Computed values

formula  symmetry  case  observed  method  remark  result
montroydite (mercury oxide)  Pnma  biaxially strained by +1% in the (001) plane  unstrained HgO (Pnma): band gap 2.21 eV (300 K)  DFT (r2SCAN)  -  calculated electronic band gap 1.6 eV
BaLaCu2Sb2  P-3m1  -  -  WC  -  V/N 26 Å³ per atom
Ba4PtPd  C2/m  -  -  DFT-PBEsol  -  minimum optical phonon frequency ω_min at the Γ point (imaginary modes negative) 36.77 cm-1
Ti2MnB2  Cmmm  -  -  RPA@r2SCAN  -  E_form -0.7 eV atom⁻¹
ordered Mg0.75Cd0.25Se  Cmmm  -  -  DFT (r2SCAN)  -  minimum optical phonon frequency ω_min at the Γ point (imaginary modes negative) 65.71 cm-1; isotropic average of the lattice thermal conductivity tensor at 300 K 2.842 W/mK; lattice thermal conductivity (κxx + κyy + κzz)/3 at 300 K with one isotope per element 2.872 W/mK
TaNbRu3  Cmcm  -  -  DFT (r2SCAN)  -  V/N 16 Å³ per atom
dilithium peroxide  P4_2/mnm  -  LiO (P63/mmc): optical gap 3.0 eV (powder, 295 K, UV/Vis diffuse reflectance)  hybrid DFT (HSE06)  -  calculated minimum direct energy gap 5.905 eV
ScTlS2  R-3m  -  -  DFT-PBEsol  -  Debye temperature (elastic) 280.7 K
TiVGe2Si2  F222  in the unit cell of TiNbGe2Si2  -  r2SCAN+SOC  -  density of electronic states g(E) within roughly 0.2 eV on either side of the Fermi level 0.378 states/eV per atom
TaNiSi  F-43m  under 15 GPa  -  DFT-PBEsol  -  minimum optical phonon frequency ω_min at the Γ point (imaginary modes negative) 269.9 cm-1; electron-phonon coupling constant λ 1.070; average distance an electron travels between collisions at 300 K 1.875 nm
HfNb2Ni6Ga3  Immm  -  -  DFT (r2SCAN)  -  V/N 13 Å³ per atom
SnZnSe2  Pmmn  -  -  DFT (r2SCAN)  -  median optical excitation energy 2.744 eV
WTi5N3  P3m1  -  -  MACE-MPA-0 (machine-learned potential)  without LO-TO splitting  ω_max(Γ) 506 cm-1
silver indium ditelluride  P-4m2  -  AgInTe2 (I-42d): smallest direct gap 1.12 eV (300 K, absorption)  GW (G0W0 from r2SCAN)  -  calculated minimum direct energy gap 0.492 eV
K2Na2MgZn3P4  Fmm2  -  -  MACE-MPA-0 (machine-learned potential)  -  minimum optical phonon frequency ω_min at the Γ point (imaginary modes negative) 83.40 cm-1
ordered BCl1.5I1.5  Pm  under 4.5 GPa  -  r2SCANh  -  calculated electronic band gap 3.4 eV